Calculations on PdCu4Sn in F-43m, no. 216 with PET-MAD-S 1.6 (machine-learned potential) yield an arithmetic mean of the Voigt and Reuss shear moduli of 36.45 GPa, an E_Hill of 99.50 GPa, a C11 of 160.7 GPa, a C12 of 103.8 GPa, a C44 of 42.98 GPa and a Poisson's ratio (Hill) of 0.365.

Calculations on Ga2Al2BAs5 in R3m with PET-OMat-S+D3(BJ) (machine-learned potential) yield an arithmetic mean of the Voigt and Reuss shear moduli of 43.23 GPa, an E_Hill of 109.4 GPa, a C11 of 137.3 GPa, a C12 of 48.36 GPa, a C13 of 40.49 GPa and a C33 of 168.4 GPa.

With PET-MAD-S 1.6 (machine-learned potential), we obtain for CuInSn in R-3m, no. 166 an arithmetic mean of the Voigt and Reuss shear moduli of 20.52 GPa, an E_Hill of 55.51 GPa, a C11 of 89.09 GPa, a C12 of 47.27 GPa, a C13 of 52.03 GPa and a C33 of 84.13 GPa.

Calculations on MgZn2P2 in P-3m1, no. 164 with PET-OMat-S (machine-learned potential) yield an arithmetic mean of the Voigt and Reuss shear moduli of 35.96 GPa, an E_Hill of 91.80 GPa, a C11 of 139.3 GPa, a C12 of 48.98 GPa, a C13 of 29.91 GPa and a C33 of 123.1 GPa.

With PET-OMat-S+D3(BJ) (machine-learned potential), we obtain for Sc4Se3SCl4 in Fmm2, no. 42 an arithmetic mean of the Voigt and Reuss shear moduli of 19.55 GPa, an E_Hill of 48.35 GPa, an ω_max(Γ) of the simulation cell of 325.8 1/cm, a ΔH_mix relative to ScSCl (Pmmn) and ScSeCl (Pmmn) of 3.229 meV atom⁻¹ and a Poisson's ratio (Hill) of 0.237.

With PBEsol, we obtain for Ag2In2SSe3 in C2 an arithmetic mean of the Voigt and Reuss shear moduli of 14.69 GPa, an E_Hill of 40.34 GPa, a Poisson's ratio (Hill) of 0.373, a polycrystalline longitudinal sound velocity of 3.591 km/s, an aggregate shear-wave velocity V_S of 1.615 km/s and a Debye temperature from elastic wave velocities of 182.3 K.

With PET-MAD-S 1.6 (machine-learned potential), we obtain for Ti2WC2Si in P3m1, no. 156 an arithmetic mean of the Voigt and Reuss shear moduli of 115.4 GPa, an E_Hill of 288.0 GPa, a C11 of 303.5 GPa, a C12 of 102.1 GPa, a C13 of 145.6 GPa and a C33 of 327.4 GPa.

Calculations on Sr2H2O2ClBr in P3m1 with SevenNet-0 (machine-learned potential) yield an arithmetic mean of the Voigt and Reuss shear moduli of 13.54 GPa, an E_Hill of 35.57 GPa, a C11 of 59.63 GPa, a C12 of 24.63 GPa, a C13 of 18.72 GPa and a C33 of 46.01 GPa.

With rigid-ion Morse (force field), we obtain for MgCoO2 in P4/mmm (remark: not the ground state) an arithmetic mean of the Voigt and Reuss shear moduli of 97.87 GPa, an E_Hill of 244.9 GPa, a C11 of 298.9 GPa, a C12 of 86.62 GPa, a C13 of 106.1 GPa and a C33 of 280.9 GPa.

Calculations on Sc4AsSb3 in Cmmm, no. 65 with MACE-MPA-0 (machine-learned potential) yield an arithmetic mean of the Voigt and Reuss shear moduli of 42.38 GPa, an E_Hill of 105.7 GPa, a Poisson's ratio (Hill) of 0.247, a polycrystalline longitudinal sound velocity of 4.881 km/s, an aggregate shear-wave velocity V_S of 2.830 km/s and a Debye temperature from elastic wave velocities of 322.7 K.

With PET-MAD-S 1.6 (machine-learned potential), we obtain for NaScS2 in R3m an arithmetic mean of the Voigt and Reuss shear moduli of 29.99 GPa, an E_Hill of 75.68 GPa, a C11 of 117.5 GPa, a C12 of 30.10 GPa, a C13 of 20.73 GPa and a C33 of 100.5 GPa.

With PBEsol, we obtain for LiAgPb2I6 in R3 an arithmetic mean of the Voigt and Reuss shear moduli of 6.27 GPa, an E_Hill of 17.18 GPa, a C11 of 29.92 GPa, a C12 of 18.71 GPa and a C13 of 18.08 GPa.

Calculations on ScInAlN3 in P3m1, no. 156 with PET-OMat-S (machine-learned potential) yield an arithmetic mean of the Voigt and Reuss shear moduli of 110.1 GPa, an E_Hill of 277.4 GPa, a C11 of 360.1 GPa, a C12 of 132.0 GPa, a C13 of 84.74 GPa and a C33 of 407.6 GPa.

With PBEsol, we obtain for Rb2CdZnBi2 in P-6m2, no. 187 an arithmetic mean of the Voigt and Reuss shear moduli of 13.38 GPa, an E_Hill of 33.18 GPa, a C11 of 62.27 GPa, a C12 of 24.96 GPa, a C13 of 6.71 GPa and a C33 of 22.45 GPa.

Calculations on SrMgSn in Pnma, no. 62 with PBEsol yield an arithmetic mean of the Voigt and Reuss shear moduli of 27.81 GPa, an E_Hill of 67.60 GPa, a Poisson's ratio (Hill) of 0.215, a polycrystalline longitudinal sound velocity of 4.155 km/s, an aggregate shear-wave velocity V_S of 2.502 km/s and a Debye temperature from elastic wave velocities of 268.9 K.

Calculations on Al4NP2As in P-4m2 with PET-OMat-S (machine-learned potential) yield an arithmetic mean of the Voigt and Reuss shear moduli of 49.43 GPa, an E_Hill of 125.7 GPa, a C11 of 168.9 GPa, a C12 of 46.66 GPa, a C13 of 69.89 GPa and a C33 of 117.3 GPa.

Calculations on Rb2NaInI4 in P2/m, no. 10 with PBEsol yield an arithmetic mean of the Voigt and Reuss shear moduli of 6.10 GPa, an E_Hill of 15.97 GPa, a Poisson's ratio (Hill) of 0.310, a polycrystalline longitudinal sound velocity of 2.351 km/s and an aggregate shear-wave velocity V_S of 1.234 km/s.

With PBEsol, we obtain for W3Nb in Ama2, no. 40 an arithmetic mean of the Voigt and Reuss shear moduli of 103.8 GPa, an E_Hill of 277.2 GPa, a Poisson's ratio (Hill) of 0.335, a polycrystalline longitudinal sound velocity of 5.058 km/s, an aggregate shear-wave velocity V_S of 2.519 km/s and a Debye temperature from elastic wave velocities of 331.5 K.

With PBEsol, we obtain for LiCdAlTe3 in Cm, no. 8 an arithmetic mean of the Voigt and Reuss shear moduli of 12.63 GPa, an E_Hill of 33.48 GPa, a Poisson's ratio (Hill) of 0.326, a polycrystalline longitudinal sound velocity of 3.206 km/s and an aggregate shear-wave velocity V_S of 1.631 km/s.

With r2SCAN, we obtain for CaRh2O6 in P-31m, no. 162 (remark: doubtful) an arithmetic mean of the Voigt and Reuss shear moduli of 29.87 GPa, an E_Hill of 82.19 GPa, a C11 of 196.2 GPa, a C12 of 152.9 GPa, a C13 of 75.22 GPa and a C33 of 104.0 GPa.

Calculations on NbZr2TiN4 in Pmm2, no. 25 with PET-OMat-S (machine-learned potential) yield an arithmetic mean of the Voigt and Reuss shear moduli of 116.8 GPa, an E_Hill of 303.2 GPa, a Poisson's ratio (Hill) of 0.298, a polycrystalline longitudinal sound velocity of 7.625 km/s, an aggregate shear-wave velocity V_S of 4.089 km/s and a Debye temperature from elastic wave velocities of 606.4 K.

With PET-OMAD-S (machine-learned potential), we obtain for CsRbTe2 in Pmc21 an arithmetic mean of the Voigt and Reuss shear moduli of 8.26 GPa, an E_Hill of 20.62 GPa, an ω_max(Γ) of the simulation cell of 158.9 1/cm, a ΔH_mix relative to CsTe (Pbam) and RbTe (Pbam) of 5.892 meV atom⁻¹, a Poisson's ratio (Hill) of 0.248 and a polycrystalline longitudinal sound velocity of 2.251 km/s.

With PBEsol, we obtain for Cs3KRb2Au3I3 in Cm, no. 8 an arithmetic mean of the Voigt and Reuss shear moduli of 4.76 GPa, an E_Hill of 12.40 GPa, a Poisson's ratio (Hill) of 0.302, a polycrystalline longitudinal sound velocity of 1.889 km/s and an aggregate shear-wave velocity V_S of 1.006 km/s.

With MACE-MPA-0+D3(BJ) (machine-learned potential), we obtain for NaCd2GaSe4 in Pmn2_1, no. 31 an arithmetic mean of the Voigt and Reuss shear moduli of 9.95 GPa, an E_Hill of 27.53 GPa, an ω_max(Γ) of the simulation cell of 251.3 1/cm, a Poisson's ratio (Hill) of 0.384, a polycrystalline longitudinal sound velocity of 3.346 km/s and an aggregate shear-wave velocity V_S of 1.451 km/s.

With PET-MAD-S 1.6 (machine-learned potential), we obtain for Ga2SnS in I-42d an arithmetic mean of the Voigt and Reuss shear moduli of 21.63 GPa, an E_Hill of 56.22 GPa, a C11 of 62.88 GPa, a C12 of 41.64 GPa, a C13 of 34.19 GPa and a C33 of 75.44 GPa.

With PBEsol, we obtain for Li6YLuP4 in C2/m, no. 12 an arithmetic mean of the Voigt and Reuss shear moduli of 57.35 GPa, an E_Hill of 133.3 GPa, a Poisson's ratio (Hill) of 0.163, a polycrystalline longitudinal sound velocity of 6.054 km/s, an aggregate shear-wave velocity V_S of 3.844 km/s and a Debye temperature from elastic wave velocities of 506.8 K.

Calculations on CsKH2 in R3m with SevenNet-0 (machine-learned potential) yield an arithmetic mean of the Voigt and Reuss shear moduli of 6.70 GPa, an E_Hill of 17.16 GPa, a C11 of 21.76 GPa, a C12 of 8.15 GPa, a C13 of 6.07 GPa and a C33 of 34.34 GPa.

Calculations on magnesium titanium trioxide in Cmc2_1, no. 36 with rigid-ion Morse (force field) yield an arithmetic mean of the Voigt and Reuss shear moduli of 95.92 GPa, an E_Hill of 244.3 GPa, a Poisson's ratio (Hill) of 0.274, a polycrystalline longitudinal sound velocity of 8.975 km/s, an aggregate shear-wave velocity V_S of 5.012 km/s and a Debye temperature from elastic wave velocities of 759.8 K. Experiment gives MgTiO3 (R-3) a Debye temperature of 687 K (from elastic constants, from the density and sound velocities measured by Liebermann). Experiment gives MgTiO3 (ilmenite structure, R-3) a longitudinal speed of sound of 8.38 km/s (polycrystal) and a transverse speed of sound of 4.49 km/s (polycrystal).

With SevenNet-0 (machine-learned potential), we obtain for Sr2ZrPbO6 in P2_1/c, no. 14 an arithmetic mean of the Voigt and Reuss shear moduli of 61.42 GPa, an E_Hill of 158.2 GPa, an ω_max(Γ) of the simulation cell of 663.0 1/cm, a ΔH_mix relative to SrZrO3 (Pnma) and SrPbO3 (Pnma) of 10.39 meV atom⁻¹, a Poisson's ratio (Hill) of 0.288 and a polycrystalline longitudinal sound velocity of 5.684 km/s.

Calculations on ScNb2B4 in Immm, no. 71 with PET-OMAD-S (machine-learned potential) yield an arithmetic mean of the Voigt and Reuss shear moduli of 181.4 GPa, an E_Hill of 425.7 GPa, a Poisson's ratio (Hill) of 0.173, a polycrystalline longitudinal sound velocity of 8.627 km/s, an aggregate shear-wave velocity V_S of 5.424 km/s and a Debye temperature from elastic wave velocities of 810.8 K.

Calculations on Y2PtO2 in I4/mmm with SevenNet-l3i5 (machine-learned potential) yield an arithmetic mean of the Voigt and Reuss shear moduli of 20.13 GPa, an E_Hill of 55.38 GPa, a C11 of 144.6 GPa, a C12 of 78.49 GPa, a C13 of 40.20 GPa and a C33 of 93.39 GPa.

With rVV10, we obtain for Hf2ZrS3Se3 in P3m1, no. 156 an arithmetic mean of the Voigt and Reuss shear moduli of 23.83 GPa, an E_Hill of 59.02 GPa, a C11 of 123.1 GPa, a C12 of 25.77 GPa and a C13 of 11.26 GPa.